HfTiO<sub>4</sub> in #119, under an applied pressure of 5 GPa
functional: GW (G₀W₀@PBE)
computed band gap: 4.1 eV
observed: HfTiO4 (orthorhombic, Pbcn): optical gap 3.42 eV (film, as deposited, indirect allowed transition, XPS Hf:Ti 0.48:0.52, optical absorption)

NbMo in R-3m
functional: GGA-PBE
ΔE<sub>f</sub>: 0.3 eV/atom

Ga5As4Sb in Cm, +1.5% uniaxial strain along [010]
functional: PBE+D3
computed band gap: 0.3 eV

TiCoAgAl in P4mm, -3.6% biaxial strain in the (001) plane, other dimensions held
functional: EAM (force field)
remark: doubtful: it relaxed to a cell whose proportions differ from the given one's by over 8%
E<sub>strain</sub>: 34.55 meV atom⁻¹
average in-plane stress (tensile positive): -10.53 GPa

Ba<sub>2</sub>TiNbO<sub>6</sub> in #123
functional: GGA-PBEsol
ρ<sub>calc</sub>: 6.512 g/cc
mean distance to the closest neighbouring atom: 2.166 angstrom
unit cell dimension a: 4.027 angstrom
average nearest-neighbor distance at the 6-coordinate Ti site: 2.011 angstrom

TiS<sub>2</sub> in #164, (0001)-plane biaxial strain: -1.2%
functional: r2SCAN+rVV10
atomic volume: 19 Å3/atom
observed: unstrained TiS2 (P-3m1): volume 19.14 Å³/atom (diffraction)

Ga<sub>2</sub>AlPAs<sub>2</sub> in #119
functional: GGA-PBE
atomic volume: 23 Å3/atom

ZnTe, sheet
functional: GGA-PBEsol
computed band gap: 0.9 eV

TiGeSi in #22, (001)-plane biaxial strain: -0.5%
functional: GGA-PBE
DOS near E<sub>F</sub> (about ±0.2 eV): 0.370 states/eV per atom
E<sub>strain</sub>: 0.678 meV atom⁻¹
average in-plane stress (tensile positive): -1.309 GPa

PdAu<sub>4</sub>Cu<sub>3</sub>Sn<sub>4</sub> in #12, [010] axis strained uniaxially by +0.8%
functional: GGA-PBE
d<sub>max</sub> from Cu to its first coordination shell: 2.979 angstrom
mean strain normal to the load axis: -0.320 %

Co<sub>4</sub>HfZrSi<sub>4</sub> in #12, [100] axis strained uniaxially by +1%
functional: GGA-PBEsol
atomic volume: 13 Å3/atom

Sr2MgMoO6 in Fm-3m
functional: MACE-MPA-0 (machine-learned potential)
G<sub>Hill</sub>: 77.25 GPa
Hill Young's modulus E<sub>H</sub>: 193.8 GPa
elastic stiffness c11: 223.2 GPa
elastic stiffness c12: 85.51 GPa
elastic stiffness c44: 83.44 GPa

GeSi<sub>5</sub> in #10, under an applied pressure of 3 GPa
functional: GFN1-xTB (tight binding)
lowest optical-branch frequency at the BZ center (negative for an imaginary mode): 62.64 cm-1

Nb<sub>2</sub>TiCrN<sub>4</sub> in #10
functional: PET-OMat-S (machine-learned potential)
atomic volume: 10 Å3/atom

KBaTiBiO<sub>6</sub> in #216, under an applied pressure of 12 GPa
functional: PBE0
computed smallest direct gap: 3.229 eV

RuWO<sub>5</sub> in #107, under an applied pressure of 6 GPa
functional: PET-OMat-S (machine-learned potential)
atomic volume: 16 Å3/atom

MoSeTe in P-6m2, -2.25% biaxial strain in the (0001) plane
functional: HSE06@PBE
computed smallest direct gap: 1.302 eV

Si in #12
functional: GGA-PBE
atomic volume: 21 Å3/atom
observed: Si (Fd-3m): volume 20.02 Å³/atom (300 K, diffraction)

YN in #216
functional: GGA-PBE
G<sub>Hill</sub>: 32.93 GPa
Hill Young's modulus E<sub>H</sub>: 89.97 GPa
total energy with respect to the NaCl-type structure: 249.1 meV atom⁻¹
Poisson's ratio (Voigt–Reuss–Hill average): 0.366
longitudinal wave velocity of the polycrystalline aggregate: 5.790 km/s

Ru3Pt in P-6m2, -0.5% biaxial strain in the (0001) plane
functional: GGA-PBEsol
strain perpendicular to the (0001) plane: 0.371 %

SnWO5 in Pm, +1.2% uniaxial strain along [001]
functional: r²SCAN
remark: doubtful
electron effective mass m*: 0.45 m0

Pb2RuHfO6 in I4/m
functional: LDA
net magnetization: 0.2 μ_B/atom

rock-salt InN in #225
functional: GGA-PBE
DOS near E<sub>F</sub> (about ±0.2 eV): 0.016 states/eV per atom
G<sub>Hill</sub>: 93.13 GPa
Hill Young's modulus E<sub>H</sub>: 233.9 GPa
elastic stiffness c11: 249.9 GPa
elastic stiffness c12: 114.7 GPa
elastic stiffness c44: 115.4 GPa

PbSnSTe in #123
functional: PET-OMat-S (machine-learned potential)
ΔE<sub>f</sub>: -0.3 eV/atom